Computed values

galaxite (MnAl₂O₄) / r2SCAN+U / ΔH_f -3.0 eV per atom [measured: formation enthalpy = -2100 kJ/mol (298 K, thermochemical tables)]
TbRu2Ge2 (space group I4/mmm) / r²SCAN (remark: 4f moments left out) / net magnetic moment μ 0.0 Bohr magnetons per atom
Cs₁₆Ag₇Nd₈CuBr₄₈ (space group Fm-3m) / HSEsol / atomic volume 36 A^3/atom
CuGa₂AsTe₂ (space group Cm) / r2SCAN+rVV10 / bulk modulus B_0 61 GPa
Cr₃Ni₅ (space group Cmmm) / r²SCAN / atomic volume 11 A^3/atom
Cu₂Ge₃O₈ (space group C2/m) / r2SCAN+U / calculated min. direct gap 2.08 eV / calculated E_g (with SOC) 2.06 eV
CaPb₁₅O₁₆ (space group Cm) / HSE06+D3 / ΔH_f -1.1 eV per atom
Cu₂NiO₄ (space group C2/c), (11-1)-oriented surface / r²SCAN (remark: may be polar) / surface energy per unit area 1.1 J m⁻²
Bi₁₅SbO₂₄ (space group P1) / r2SCANh / net magnetic moment μ 0.0 Bohr magnetons per atom
BiTe₂ (space group C2/m), (201)-oriented surface / r2SCAN+rVV10 (remark: may be polar) / surface energy per unit area 0.4 J m⁻²
CaCu₃Al₂ (space group P6/mmm), (30-31)-oriented surface / r²SCAN / surface energy per unit area 1.3 J m⁻²
Ruddlesden-Popper Eu₃Ti₂O₇ / r²SCAN / ΔH_f -3.4 eV per atom
ZnO (space group F-43m) / an optimally tuned hybrid (PBE-based, with a spin-orbit correction) / min. direct gap minus E_g (optimally tuned hybrid DFT) 0.00 eV
SrBiFeTiO₆ (space group R3) / r2SCAN+U+rVV10 / maximum magnetic moment on an individual atom 3.96 Bohr magnetons / saturation magnetic polarisation J_s 0.00 T / E(lowest non-FM order) − E(FM) -14 meV per magnetic atom
Li2TeO4 (space group P4122) / r2SCAN+D4 / bulk modulus B_0 78 GPa
PtB (space group R-3m) / r²SCAN / bulk modulus B_0 204 GPa
Sr₃Bi₅ (space group Fdd2) / r²SCAN / equilibrium crystal shape (ECS) elongation 1.06 / equilibrium morphology flatness 1.127 / proportion of the equilibrium particle surface occupied by the dominant facet type 20 % / weighted surface energy γ̄ (Wulff shape) 0.39 J m⁻² / E_f of a 5 nm nanoparticle -0.643 eV per atom / sphericity of the equilibrium crystal shape 0.95
LiNbO3-type ZnTiO₃ / HSE06 / calculated VBM–CBM gap 4.7 eV [measured: ZnTiO3 (R-3): band gap = 3.1 eV]
Hf2ZrGeO8 (space group I-42m), (001) surface / HSE06, as a correction to r2SCAN / EA (HSE06) 2.72 eV / HSE06 ionisation potential (IP) 8.76 eV
LuPtP (space group Pnma) / r²SCAN (remark: with spin-orbit coupling) / ΔE vs. competing phases 75 meV/atom
MnCo₂Al₈ (space group Cmmm), spin polarisation off / r²SCAN / ΔH_f -0.1 eV per atom
Zr2GeN (space group P63/mmc), dilute Ni solute / PBEsol / dissolution energy of nickel 0.74 eV / solution energy of Ni at the solubility limit 1.54 eV / Ni solute misfit volume ΔV -2.7 Å3
cubic Nb₃Sn, (100)-oriented surface / r2SCAN+rVV10 / surface energy per unit area 2.3 J m⁻²
Ti2MnFe3 (space group P63/mmc), (20-21) surface / r²SCAN / surface energy per unit area 2.5 J m⁻²
GdSc₂N₃ (space group P-3m1) / r²SCAN / atomic volume 13 A^3/atom
CaRe₂O₈ (space group P-3m1) / r2SCAN+rVV10 / ΔH_f -2.2 eV per atom
Hf₃ZrN₄ (space group P6₃/mmc), (10-12)-oriented surface / PBEsol / electron work function 3.0 eV
Ag₈H (space group Fm-3m), spin polarisation off / r²SCAN / density 10.15 g/cm³ / cohesive energy E_c 2.73 eV per atom / DOS at the Fermi level 0.249 per eV per atom
Na₂GeSe₃ (space group P2₁/c) / the study of doping limits (r2SCAN+rVV10, against HSE06's band edges) / n-type dopability limit below the conduction-band minimum (CBM) 0.82 eV / E_F − E_V at the p-type doping limit 0.33 eV
La₄Sn₅Si₂ (space group Pmm2), (013)-oriented surface / r²SCAN / surface energy per unit area 0.7 J m⁻²
Ce3FeC3 (space group Cmcm) / r²SCAN / net magnetic moment μ 0.4 Bohr magnetons per atom
βII-Li₂MnSiO₄ / r²SCAN / shear modulus 47 GPa / Young's modulus 120 GPa